tetragonal Sn2Mn (space group I4/mcm) by r2SCAN, under hydrostatic pressure → bulk modulus from hydrostatic compression 56.5 GPa
tetragonal CuMg4 (space group I4/m) by DFT-r2SCAN → B_0 48 GPa
tetragonal MnMgTe2 (space group I-42d) by DFT-r2SCAN → elastic shear modulus 13 GPa, Young's modulus 35 GPa
orthorhombic Ga2S3 (space group Imm2) by r2SCAN+rVV10 → formation energy from the elements -0.8 eV/atom; vs measured: Ga2S3 (Cc): formation enthalpy -516.3 kJ/mol (298 K)
triclinic Mn3K2O7 (space group P-1) by DFT-r2SCAN → theoretical density 3.81 g/cm3, decomposition energy (negative if stable) -26 meV atom⁻¹, crystal binding energy relative to isolated atoms 4.66 eV/atom
LiAgI2 (space group P3m1) by AFQMC on the volume (with the RPA's size correction) → B_AFQMC 20.9 GPa, equilibrium volume V_0 from auxiliary-field QMC 33.48 Å3/atom, volume correction ΔV/V from AFQMC -2.5 %
tetragonal Cu2AgSbS4 (space group I-42m) by DFT-r2SCAN → cell volume per atom 21 Å3/atom
HgCd2SeS2 (space group Cmc21) by r2SCAN+rVV10 → theoretical density 5.98 g/cm3, decomposition energy (negative if stable) 29 meV atom⁻¹, crystal binding energy relative to isolated atoms 2.61 eV/atom
orthorhombic CdSr3S4 (space group Pmmm) by DFT-r2SCAN → formation energy from the elements -2.0 eV/atom
orthorhombic OsNiO4 (space group Cmmm), u: 10.4, j: 0.3, double counting: following, bands: pbesol, kelvin: 600 by PBEsol+DMFT at 600 K with U = 10.4 eV and J = 0.3 eV → proportion of states on the magnetic ions at the poorer edge of the DMFT band gap, defined as 0 if the gap is absent or set by a broad band 0.00 %
rhombohedral MoCa3O6 (space group R-3), (01-12) facet by DFT-r2SCAN → surface energy γ 1.1 J/m2
PbCl2-type BaF2 by DFT-HSE06 → calculated band gap 9.1 eV; vs measured: BaF2 (Fm-3m): band gap 10.5 eV